Computed values

Q: What does r2SCAN give for Ti<sub>4</sub>RuAlC<sub>2</sub> (space group P-6m2)?
A: The volume is 13.2 Å³ per atom.

Q: What does PBEsol+D3 give for GeCl<sub>2</sub>Br<sub>2</sub> (space group C2/c)?
A: The volume is 28.3 Å³ per atom.

Q: What does HSE06 give for Fe<sub>6</sub>TlGe (space group P4/mmm) (remark: doubtful: it relaxed to a cell whose proportions differ from the given one's by over 8%)?
A: The volume is 14.0 Å³ per atom.

Task: estimate the WC result for Cu<sub>2</sub>ZnGeSTe<sub>3</sub> (space group Amm2) (at 1.5 GPa).
Answer: volume 24.6 Å³ per atom

Task: estimate the r2SCAN result for CrB-type VB (space group Cmcm).
Answer: volume 9.0 Å³ per atom
In experiments on it, the volume is 9.16 Å³/atom (295 K, diffraction).

Task: estimate the rev-vdW-DF2 result for NbMo<sub>3</sub>Se<sub>6</sub>Te<sub>2</sub> (space group Cm).
Answer: volume 22.1 Å³ per atom

Q: What does r2SCAN give for SnCdTeSe (space group P4/mmm)?
A: The volume is 27.6 Å³ per atom.

Task: estimate the SevenNet-0 (machine-learned potential) result for RbLiH2Br2Cl2 (space group C2).
Answer: volume 27.7 Å³ per atom

Q: What does MACE-MPA-0 (machine-learned potential) give for BaGa<sub>2</sub>HfO<sub>6</sub> (space group P4/mmm)?
A: The volume is 11.7 Å³ per atom.

Task: estimate the HSE06 result for ZnIn<sub>3</sub>AsTe<sub>4</sub> (space group P1) (P1 order with 50% unlike pairs).
Answer: volume 33.0 Å³ per atom

Task: estimate the PET-OMAD-S (machine-learned potential) result for Y7In2Se3 (space group C2/m) (+1.5% biaxial strain in the (001) plane).
Answer: volume 26.6 Å³ per atom

Q: What does rVV10 give for CH<sub>7</sub>P<sub>7</sub>O<sub>4</sub> (space group Pc)?
A: The volume is 14.7 Å³ per atom.

Task: estimate the r2SCAN result for Ir2SnPb7 (space group Cm).
Answer: volume 26.4 Å³ per atom

Q: What does HSE12 give for Ca<sub>2</sub>LaPt<sub>2</sub>PdGa<sub>3</sub> (space group Amm2) (at 9 GPa)?
A: The volume is 18.9 Å³ per atom.

Q: What does HSE06 give for MgAsF<sub>5</sub> (space group Immm)?
A: The volume is 13.6 Å³ per atom.

Q: What does r2SCAN give for Au<sub>4</sub>CuBi<sub>4</sub> (space group I-42m) (at 6 GPa)?
A: The volume is 22.7 Å³ per atom.